{"compound": "UV2O6", "space_group": "C2/m", "method": "r²SCAN", "remark": "doubtful", "mean density of states in a window of roughly ±0.2 eV centred on EF [states/eV per atom]": 0.222, "degree of spin polarisation around EF [%]": 100}
{"compound": "Ga4InIrLa", "space_group": "P4/mmm", "method": "PBEsol", "enthalpy of formation [eV atom⁻¹]": -0.6}
{"compound": "C2N2O6S2", "space_group": "C2/c", "system": "at 6 GPa", "method": "LDA", "remark": "doubtful", "harmonic mean of the directional hole effective masses [m_0]": 3.546}
{"compound": "NiHf2Si2", "space_group": "C2/m", "system": "under biaxial strain of -1.2% in the (001) plane", "method": "AM05", "calculated E_gap [eV]": 0.0}
{"compound": "SnHfS2Se2", "space_group": "Cm", "method": "r²SCAN-L", "mean density of states in a window of roughly ±0.2 eV centred on EF [states/eV per atom]": 0.098}
{"compound": "Al2Ti2C3", "space_group": "C2/m", "method": "MACE-MPA-0 (machine-learned potential)", "arithmetic mean of the Voigt and Reuss shear moduli [GPa]": 103.7, "Young's modulus (Voigt–Reuss–Hill average) [GPa]": 253.4, "Poisson's ratio (Voigt–Reuss–Hill average)": 0.222, "aggregate compressional wave velocity VP [km/s]": 8.708, "vt (polycrystal) [km/s]": 5.204, "Debye temperature ΘD from the average sound velocity [K]": 759.4}
{"compound": "C15 ZrCr2", "space_group": "Fd-3m", "system": "+3% biaxial strain in the (111) plane", "experiment": "unstrained ZrCr2 (Fd-3m): volume 15.65 Å³/atom (diffraction)", "method": "r²SCAN", "atomic volume [Å^3/atom]": 15}
{"compound": "Ag3Ni", "space_group": "P4/mmm", "method": "PET-OMat-S (machine-learned potential)", "bulk modulus K [GPa]": 105}
{"compound": "sodium aurate", "space_group": "Cmcm", "system": "ε_[010] = +1%, uniaxial", "method": "PBEsol", "CBM effective mass [m_0]": 0.73}
{"compound": "NiAs-type vanadium(II) sulfide", "space_group": "P6_3/mmc", "system": "under an applied pressure of 10 GPa", "method": "PBEsol+DMFT", "calculated E_gap [eV]": 0.0}
{"compound": "InAuCuPd", "space_group": "Pmmm", "method": "r²SCAN", "maximum distance from Pd to its first-shell neighbors [Å]": 2.884}
{"compound": "Y3ScGeBiSe2", "space_group": "Pm", "method": "r²SCAN", "atomic volume [Å^3/atom]": 26}